GW (G₀W₀@PBEsol) gives B1 MgTe a computed smallest direct gap of 3.134 eV. As measured, MgTe (F-43m) has a band gap of 3.67 eV (2 K).